Simulation summary

DFT-PBEsol run on Ag₅Br₄F (I4/mmm, #139) (remark: without LO-TO splitting) finished: highest Γ-point phonon frequency = 231 1/cm
DFT-r2SCAN run on AlNbRu2 (P4/mmm) finished: average volume per atom = 14.7 Å^3/atom [experiment: AlNbRu2 (Fm-3m): volume = 14.43 Å³/atom (diffraction)]
MACE-MPA-0+D3(BJ) (machine-learned potential) run on ZnSnPAs (I212121) finished: minimum optical phonon frequency ω_min at the Γ point (imaginary modes negative) = 75.05 1/cm
SevenNet-l3i5 (machine-learned potential) run on Ge₂MgO₆Zn (R3, #146), at the lattice parameters of MgZnSn₂O₆ finished: elastic constant C44 = 23.93 GPa, VRH Poisson's ratio = 0.200, v_L (polycrystal) = 4.631 km/s, transverse elastic wave velocity in the polycrystal = 2.836 km/s, elastic Debye temperature θ_D = 409.1 K
DFT-PBE run on GeSi (C2/m, #12), (100) biaxial strain, ε = -1.5% finished: lattice constant a = 13.20 Å, b-axis lattice constant = 3.910 Å, c-axis lattice parameter = 11.05 Å, crystallographic density D_x = 3.873 g cm⁻³, ⟨d_NN⟩ = 2.388 Å, shortest bond length from Si to its first coordination sphere = 2.360 Å
PBE+D3(BJ)+U run on 2H delafossite AlAuO₂ (remark: without LO-TO splitting) finished: highest Γ-point phonon frequency = 771 1/cm
DFT-PBEsol run on KOSeV (Pmm2, #25) finished: E_form = -1.27 eV/atom
DFT-PBE run on HgIn (R3̄m, #166) finished: lattice constant a = 3.679 Å, c-axis lattice parameter = 13.93 Å, crystallographic density D_x = 9.623 g cm⁻³, ⟨d_NN⟩ = 3.147 Å [experiment: a = 3.576, c = 13.068 Å (diffraction)]
DFT-PBEsol run on Fe2Co2PtAu3 (P4mm) (remark: doubtful: it includes the strain energy of another functional's geometry) finished: E_form = 0.06 eV/atom
DFT-PBEsol run on AlGaO₆Sc₂ (R3, #146), at the lattice parameters of In₂GaAlO₆ finished: bulk modulus B = 161 GPa
DFT-PBEsol run on Al₃As₄Ga (P3̄m1, #164), (112̄0) in-plane biaxial strain of -3.6%, no out-of-plane cell relaxation finished: ⟨d_NN⟩ = 2.553 Å, shortest bond length from As to its first coordination sphere = 2.545 Å, maximum first-shell As–neighbour separation r_max = 2.622 Å
HSE06@PBE run on WS2 (P63/mmc) finished: calculated E_g = 1.35 eV [experiment: band gap = 1.35 eV (2H, bulk)]
DFT-r2SCAN run on beta-quartz O₂Si (remark: doubtful: it includes the strain energy of another functional's geometry) finished: energy difference ΔE with respect to the C2/c phase = 6.39 meV/atom
SevenNet-0 (machine-learned potential) run on CaCuSe₂ (P4/mmm, #123) finished: minimum optical phonon frequency ω_min at the Γ point (imaginary modes negative) = 29.14 1/cm
DFT-PBE run on MnO₃Ru (R3c, #161), (0001) biaxial strain, ε = -2% finished: net spin moment = 0.60 μ_B/atom
DFT-PBE run on LiNaNbO₆Ta (R3, #146), uniaxial strain ε = +2.4% along [0001] (remark: doubtful) finished: reciprocal of the direction-averaged inverse hole effective mass = 3.572 mₑ
DFT (LDA) run on AsMn₂N (P6̄m2, #187) finished: average DOS within approximately ±0.2 eV of the Fermi level = 0.730 states/eV per atom, avg. Fermi velocity v_F = 2.483 10⁵ m/s, spin polarization P close to the Fermi level = -4.90 %, largest local magnetic moment (spin contribution) = 1.257 μ_B
r2SCAN+rVV10 run on In4S3Te3 (C2/m) finished: E_form = -0.52 eV/atom
PET-MAD-S 1.6 (machine-learned potential) run on 4H-Ge (P63/mmc) finished: minimum optical phonon frequency ω_min at the Γ point (imaginary modes negative) = 47.82 1/cm
HSE06@PBE run on antifluorite Mg2Ge (Fm-3m), at 0.5 GPa finished: calculated E_g = 0.53 eV [experiment: Mg2Ge (antifluorite, Fm-3m) at ambient pressure: band gap = 0.54 eV (298 K, indirect)]
DFT-PBE run on Pb2BiTaO6 (P4/mmm) finished: minimum optical phonon frequency ω_min at the Γ point (imaginary modes negative) = -243.7 1/cm
DFT-PBE run on Ge₂STe (Cm, #8), +2.4% [100] uniaxial strain, lateral dimensions fixed finished: calculated E_g = 0.59 eV
PET-OMAD-S (machine-learned potential) run on MoN₂Ti (R3m, #160) finished: E_form = -0.91 eV/atom
DFT-PBE run on VRuO3 (R32) finished: average DOS within approximately ±0.2 eV of the Fermi level = 0.516 states/eV per atom, spin polarization P close to the Fermi level = 78.25 %, largest local magnetic moment (spin contribution) = 1.057 μ_B
PET-MAD-S 1.6 (machine-learned potential) run on PtCu2O4 (I41/a) (remark: without LO-TO splitting) finished: highest Γ-point phonon frequency = 647 1/cm
DFT-PBE run on SiSn₃ (P6₃mc, #186) finished: minimum optical phonon frequency ω_min at the Γ point (imaginary modes negative) = 28.97 1/cm
PBE+D3(BJ) run on AsAuClSb (P3m1, #156), at 6 GPa finished: calculated E_g = 0.00 eV
DFT-PBE run on rock-salt CNb (Fm3̄m, #225), (111) biaxial strain, ε = -4.5% finished: calculated E_g = 0.00 eV [experiment: unstrained CNb (NaCl type, Fm-3m): band gap = 0 eV (a metal, no gap)]
DFT-r2SCAN run on Li₂NbO₆V (P4/m, #83) finished: calculated minimum direct energy gap = 1.230 eV
PBE+D3(BJ) run on Hf₄SSe₅Te₂ (Pm, #6) finished: E_form = -1.08 eV/atom
DFT-PBE run on SnTa (P3̄m1, #164) finished: average volume per atom = 24.8 Å^3/atom
DFT-PBEsol run on AuCdCuLa (F4̄3m, #216) finished: average volume per atom = 21.1 Å^3/atom